DFT results

Compound	Space group	System	Functional	Result	experimental value
L21 MnCo2Ge	-	+1% (111) biaxial strain	TM	DOS within ~0.2 eV of E_F 0.330 states/eV per atom; ⟨v_F⟩ 4.909 10⁵ m/s; DOS spin polarization near E_F 98.19 %; largest local magnetic moment (spin contribution) 3.034 Bohr magnetons	unstrained MnCo2Ge (Fm-3m): ordered moment = 3.25 μB (for Mn, XMCD)
TiMo2S6 (titanium molybdenum sulfide)	Cm, No. 8	+2% (100) biaxial strain	r2SCAN+D3(BJ)	DOS within ~0.2 eV of E_F 0.266 states/eV per atom; elastic strain energy 5.108 meV atom⁻¹; average in-plane stress (tensile positive) 2.224 GPa	-
intermetallic UPb	P4/mmm, No. 123	-	DFT-PBEsol	DOS within ~0.2 eV of E_F 2.592 states/eV per atom; ⟨v_F⟩ 1.869 10⁵ m/s; DOS spin polarization near E_F 60.32 %; largest local magnetic moment (spin contribution) 2.588 Bohr magnetons	-
Sc2Te (scandium telluride)	P-3m1, No. 164	same cell size and shape as Sc2Se	vdW-DF3-opt1	DOS within ~0.2 eV of E_F 1.023 states/eV per atom	-
In3Te4 (indium telluride)	R-3m, No. 166	[0001] axis strained uniaxially by -3%	r2SCAN+D3(BJ)	DOS within ~0.2 eV of E_F 0.200 states/eV per atom; elastic strain energy 3.030 meV atom⁻¹; longitudinal stress in uniaxial tension (+) or compression (−) -1.066 GPa	-
CuGaSeTe	R3m, No. 160	-	WC	DOS within ~0.2 eV of E_F 0.276 states/eV per atom	-
Mg3Ag2P2S	P4/mmm, No. 123	pressurized to 8 GPa	DFT-PBEsol	DOS within ~0.2 eV of E_F 0.395 states/eV per atom	-
intermetallic TiAu2Ag6	C2/m, No. 12	-	optPBE-vdW	DOS within ~0.2 eV of E_F 0.480 states/eV per atom	-
ordered Mg0.5Cd0.5CoNiIn	P-4m2, No. 115	pressurized to 4 GPa	DFT-HSE06	DOS within ~0.2 eV of E_F 0.294 states/eV per atom; DOS spin polarization near E_F -12.22 %; largest local magnetic moment (spin contribution) 1.801 Bohr magnetons	-
Rh4PtSi2 (rhodium platinum silicide)	R-3m, No. 166	same cell size and shape as Rh4NiSi2	DFT-r2SCAN	DOS within ~0.2 eV of E_F 0.544 states/eV per atom; stiffness matrix element C11 340.6 GPa; stiffness matrix element C12 383.7 GPa; stiffness matrix element C13 257.4 GPa; stiffness matrix element C33 320.9 GPa; stiffness matrix element C44 95.30 GPa	-
intermetallic NbMoRuPt	F-43m, No. 216	same cell size and shape as NbMoRuNi	DFT-r2SCAN	DOS within ~0.2 eV of E_F 0.953 states/eV per atom; ⟨v_F⟩ 3.764 10⁵ m/s	-
SrPdAgAsSb	P4/nmm	on the lattice of SrPdCuAsSb	vdW-DF	DOS within ~0.2 eV of E_F 0.359 states/eV per atom	-
MoW2Se3Te3	P3m1, No. 156	pressurized to 4 GPa	WC	DOS within ~0.2 eV of E_F 0.364 states/eV per atom	-
Hf3SSe2Te3	P3m1, No. 156	+1.6% (0001) biaxial strain	DFT (LDA)	DOS within ~0.2 eV of E_F 0.227 states/eV per atom	-
TiSe2	R3m	at 0.5 GPa	rev-vdW-DF2	DOS within ~0.2 eV of E_F 0.635 states/eV per atom; ⟨v_F⟩ 1.785 10⁵ m/s	-
intermetallic Pt2Pb3	P-3m1, No. 164	same cell size and shape as Pt2In3	HSE12s	DOS within ~0.2 eV of E_F 0.320 states/eV per atom	-